PbAl2CGe (P3m1, no. 156) by DFT-PBEsol => D(E) averaged from about 0.2 eV below to about 0.2 eV above EF 0.237 states/eV per atom
MgCdZn2O4 (Cm, no. 8) by SevenNet-0 (machine-learned potential) => atomic volume 13 A^3/atom
Ga4Al4P7As (P3m1, no. 156), +1% uniaxial deformation along [0001] by PBE+D3 => electron band mass 0.31 m_0
Mg6ZnO7 (R-3m), +2% uniaxial strain along [11-20], other dimensions held by DFT-r2SCAN => mean nearest-neighbor separation 2.104 Å, d_min(Zn–first shell) 2.126 Å, longest Zn bond length in the first coordination shell 2.152 Å
AuAgIn2Sn6 (C2, no. 5) by DFT-PBE => D(E) averaged from about 0.2 eV below to about 0.2 eV above EF 0.424 states/eV per atom
Co5PdNi4 (P3m1, no. 156), (0001) plane strained biaxially by -2.25%, remaining dimensions unchanged by DFT-PBEsol => D(E) averaged from about 0.2 eV below to about 0.2 eV above EF 0.991 states/eV per atom, electron spin polarization in an energy window around EF -67.37 %, maximum local spin moment 1.700 μB, energy difference ΔE with respect to the unstrained lattice 20.44 meV atom⁻¹, average in-plane stress (σxx + σyy)/2 (tensile > 0) -13.94 GPa
Ta2CrN3 (P-62m, no. 189), 12 GPa by LAK => net magnetization 0.3 μ_B/atom
wurtzite GaP (P63mc) by DFT-PBE => transverse elastic wave velocity in the polycrystal 3.553 km/s, elastic-constant Debye temperature TD 425.5 K [experimental value: GaP (F-43m): transverse speed of sound 3.75 km/s, Debye temperature 444 K (from the low-temperature elastic constants, on a single crystal)]
cubic SnO2 (Pa-3, no. 205), 6 GPa by HSE06@PBE => theoretical minimum direct band gap 2.577 eV [experimental value: SnO2 (P42/mnm): band gap 3.6 eV (n-type)]
Ga2AsSb (P3m1, no. 156) by SevenNet-0 (machine-learned potential) => atomic volume 27 A^3/atom
Ca2ZrGeO6 (Amm2) by r²SCAN+rVV10 => electron band mass 0.44 m_0
GaAlP2 (Cm, no. 8) by GFN1-xTB (tight binding) => atomic volume 22 A^3/atom
face-centered cubic Ru by DFT-PBE => density 12.13 g/cm³, mean nearest-neighbor separation 2.695 Å, lattice parameter a 3.811 Å, average distance from the Ru site to its 12 nearest neighbors 2.695 Å [experimental value: Ru (hcp, P63/mmc): density 12.4 g/cm³ (298 K)]
HfRuB (P-62m, no. 189) by MACE-MPA-0 (machine-learned potential) => elastic stiffness constant C44 121.5 GPa
Fe2PtNi (P4mm, no. 99), +3% strain along the [001] axis, no transverse cell relaxation by DFT-PBEsol => D(E) averaged from about 0.4 eV below to about 0.4 eV above EF 0.814 states/eV per atom, electron spin polarization in an energy window around EF -45.27 %, maximum local spin moment 2.794 μB, uniaxial stress (tension positive) 8.734 GPa
TaVC2 (P4/mmm, no. 123) by DFT-PBEsol => frequency of the lowest Γ-point optical mode (negative values denote imaginary frequencies) 205.7 cm^-1